{"compound": "In3Ga2AlN6", "space_group": "P3m1", "method": "PBEsol", "calculated widest gap near the Fermi level [eV]": 0.265, "calculated gap between filled and empty levels [eV]": 0.265}
{"compound": "LiAsSe2", "space_group": "C2/m, no. 12", "system": "substitutional P impurity at the As site, 1-in-8 replacement", "experiment": "undoped LiAsSe2 (Cc): band gap 1.06 eV (powder)", "method": "HSE06@PBE", "remark": "doubtful: the step to a band edge, which was taken from another method's bands, may not hold here", "calculated widest gap near the Fermi level [eV]": 0.275, "calculated gap between filled and empty levels [eV]": 0.275}
{"compound": "BiInS3", "system": "sheet", "method": "PBEsol", "calculated widest gap near the Fermi level [eV]": 1.426, "calculated gap between filled and empty levels [eV]": 1.426}
{"compound": "sinoite (disilicon dinitride oxide)", "system": "substitutional Sb impurity at the Si site, 1-in-12 replacement", "method": "PBEsol", "calculated widest gap near the Fermi level [eV]": 2.254, "calculated gap between filled and empty levels [eV]": 0.436}
{"compound": "BaPbZr2O6", "space_group": "Pmm2, no. 25", "method": "LDA", "calculated widest gap near the Fermi level [eV]": 3.245, "calculated gap between filled and empty levels [eV]": 3.245}
{"compound": "2H delafossite copper gallium oxide", "experiment": "CuGaO2 (phase not stated): optical gap 3.6 eV (direct absorption edge, at F and L points)", "method": "PBE0", "calculated widest gap near the Fermi level [eV]": 3.163, "calculated gap between filled and empty levels [eV]": 3.163}
{"compound": "Pb2SSe", "space_group": "R-3m, no. 166", "experiment": "PbS0.5Se0.5 (alloy, Fm-3m): band gap 0.33 eV (300 K)", "method": "r2SCAN", "calculated widest gap near the Fermi level [eV]": 0.483, "calculated gap between filled and empty levels [eV]": 0.483}
{"compound": "TaNbN2", "space_group": "Imm2", "method": "PBE", "calculated widest gap near the Fermi level [eV]": 0.448, "calculated gap between filled and empty levels [eV]": 0.448}
{"compound": "hexagonal cadmium telluride", "system": "neutral vacant Te site, cell size N_atoms = 36", "experiment": "CdTe (wurtzite, P63mc): band gap 1.53 eV (nanostructure, micro-photoluminescence)", "method": "HSE06", "remark": "doubtful", "calculated widest gap near the Fermi level [eV]": 1.615}
{"compound": "AlSe", "space_group": "C2/m", "system": "neutral Al vacancy, 36-atom cell", "method": "r2SCAN+rVV10", "calculated widest gap near the Fermi level [eV]": 1.457, "calculated gap between filled and empty levels [eV]": 0.000}
{"compound": "tetragonal PbTiO3", "space_group": "P4mm", "system": "neutral Ti interstitial, 30-atom cell", "method": "HSE06", "calculated widest gap near the Fermi level [eV]": 1.896, "calculated gap between filled and empty levels [eV]": 0.703}
{"compound": "layered LiCoO2", "space_group": "R-3m", "system": "under +2% of biaxial strain in the (0001) plane", "method": "PBE+U", "calculated widest gap near the Fermi level [eV]": 2.207, "calculated gap between filled and empty levels [eV]": 2.207}
{"compound": "InGaPAs", "space_group": "Cm, no. 8", "system": "substitutional S impurity at the P site (next to 3 Ga and 1 In), 1-in-8 replacement", "method": "r2SCAN", "calculated widest gap near the Fermi level [eV]": 0.347, "calculated gap between filled and empty levels [eV]": 0.000}
{"compound": "hexagonal Li3P", "space_group": "P63/mmc", "system": "Ge substituting for P, under +2% of biaxial strain in the (0001) plane, 12.5% Ge", "method": "r2SCAN+D3(BJ)-ATM", "calculated widest gap near the Fermi level [eV]": 0.686, "calculated gap between filled and empty levels [eV]": 0.000}
{"compound": "titania", "space_group": "Pnma, no. 62", "system": "substitutional F impurity at the O site (3-fold site), with 12.5% fluorine", "experiment": "undoped TiO2 (phase not stated): band gap 3.2 eV (bulk)", "method": "PBEsol", "remark": "doubtful: the moment doesn't fit the electron count, so bands are partly filled on this k-mesh", "calculated widest gap near the Fermi level [eV]": 2.869, "calculated gap between filled and empty levels [eV]": 0.000}
{"compound": "Zn3S2Se", "space_group": "P3m1", "system": "neutral Zn vacancy (site 2 of 6), 36-atom cell", "method": "PBEsol", "calculated widest gap near the Fermi level [eV]": 1.591, "calculated gap between filled and empty levels [eV]": 0.000}